Simulation summary

According to PBEsol, barium manganese arsenide in I4/mmm, no. 139 has a unit-cell edge length a of 4.010 angstrom, a cell parameter along the c axis of 13.02 angstrom, a crystal density of 6.297 g/cm^3, a nearest-neighbor distance averaged over all atoms of 2.636 angstrom, a shortest Mn nearest-neighbour distance of 2.449 angstrom and a distance from Mn to its farthest first-shell neighbor of 2.449 angstrom. In the lab, it shows a = 4.163, c = 13.448 Å (ThCr2Si2-type tetragonal, powder X-ray diffraction). At the r²SCAN+D3(BJ) level, ordered W0.5Mo0.5Te2 in P2_1/m, no. 11 (uniaxial [010] strain of -1.2%) shows a unit-cell edge length a of 6.311 angstrom, a unit-cell parameter b of 3.457 angstrom, a cell parameter along the c axis of 14.25 angstrom, a crystal density of 8.454 g/cm^3, a nearest-neighbor distance averaged over all atoms of 2.734 angstrom and a shortest Mo nearest-neighbour distance of 2.691 angstrom.